crystal & space group & experiment & theory & volume [Å^3/atom] \\
\hline
rock-salt HfC & Fm-3m & - & MS2 & 12 \\
ZrGeO₄ & No. 88 & volume 10.41 Å³/atom (diffraction) & r²SCAN, at 300 K with vibrations & 11 \\
antifluorite K₂Se & No. 225 & volume 37.69 Å³/atom (diffraction) & PBE+D3 & 37 \\
KAl3(SO4)2(OH)6 & R-3m & volume 9.42 Å³/atom (diffraction) & rVV10 & 9 \\
B1 RbI & - & volume 49.21 Å³/atom (diffraction) & vdW-DF3-opt2 & 48 \\
tolbachite (CuCl2) & C2/m & volume 21.92 Å³/atom (diffraction) & revPBE+D3 & 21 \\
monoclinic WO3 & P21/c & volume 13.22 Å³/atom (diffraction) & DFT-PBE & 14 \\
CdI2-type MnI₂ & - & - & SCAN & 35 \\